{"compound": "ScGe", "space_group": "Cmcm", "method": "PBEsol", "volume [Å³/atom]": 18.6}
{"compound": "CuSbBr2I2", "space_group": "P2/m", "system": "at a pressure of 1.5 GPa", "method": "PBE+D3(BJ)", "volume [Å³/atom]": 29.0}
{"compound": "B2NP", "space_group": "R3m", "system": "under biaxial strain of -1% in the (0001) plane", "method": "LDA", "volume [Å³/atom]": 8.5}
{"compound": "TiNbN2", "space_group": "C2/m", "method": "PET-MAD-S 1.6 (machine-learned potential)", "volume [Å³/atom]": 10.1}
{"compound": "Zr3Ag4Ge2", "space_group": "P-62m", "method": "LDA", "volume [Å³/atom]": 17.6}
{"compound": "TaMo", "space_group": "Cmmm", "method": "LDA", "volume [Å³/atom]": 16.0}
{"compound": "Ga5AlAs6", "space_group": "P3m1", "method": "PBEsol", "volume [Å³/atom]": 23.0}
{"compound": "RbLaCuO3", "space_group": "Imm2", "system": "at a pressure of 6 GPa", "method": "PBEsol", "volume [Å³/atom]": 14.4}
{"compound": "YTaSe4", "space_group": "P-6m2", "method": "r²SCAN+D3(BJ)", "volume [Å³/atom]": 24.8}
{"compound": "Th2N2BrCl", "space_group": "P21/m", "system": "under biaxial strain of -1.5% in the (001) plane", "method": "r2SCAN", "volume [Å³/atom]": 20.1}
{"compound": "L12 Au3Cu", "system": "uniaxial [001] strain of -1%", "method": "r2SCAN", "volume [Å³/atom]": 16.1, "measured": "unstrained Au3Cu (Pm-3m): volume 15.76 Å³/atom (diffraction)"}
{"compound": "cubic CdS", "space_group": "F-43m", "method": "PET-OMat-S+D3(BJ) (machine-learned potential)", "volume [Å³/atom]": 25.2, "measured": "volume 24.81 Å³/atom (diffraction)"}
{"compound": "stannite-type Cu2ZnGeS4", "system": "at a pressure of 4 GPa", "method": "PET-OMat-S (machine-learned potential)", "volume [Å³/atom]": 18.2}
{"compound": "HfZrO4", "space_group": "P-4m2", "system": "under biaxial strain of -1.6% in the (110) plane", "method": "PET-OMAD-S (machine-learned potential)", "volume [Å³/atom]": 10.7}
{"compound": "Al4N3As", "space_group": "Pmm2", "method": "PET-OMAD-S (machine-learned potential)", "volume [Å³/atom]": 12.7}
{"compound": "MgCd2Zn2Te5", "space_group": "Imm2", "system": "under biaxial strain of +2% in the (001) plane", "method": "PBEsol", "volume [Å³/atom]": 31.9}